Calculated properties

titanium sulfide (TiS2) (R-3m, No. 166); r2SCAN+rVV10; ΔEf: -1.50 eV atom⁻¹ [expt.: TiS2 (P-3m1): formation enthalpy = -426.9 kJ/mol (powder, combustion calorimetry)]
Zr-Ni compound Zr8Ni21 (P-1, No. 2); r²SCAN; Drude plasma frequency: 1.69 eV; √⟨v_F²⟩: 1.45 ×10⁵ m/s; figure of merit ρ0λ: 27.3 ×10⁻¹⁶ Ω m²; ωp,min: 1.52 eV; max. plasma freq.: 1.80 eV; product of resistivity and electron mean free path along the most favourable axis: 24.3 ×10⁻¹⁶ Ω m²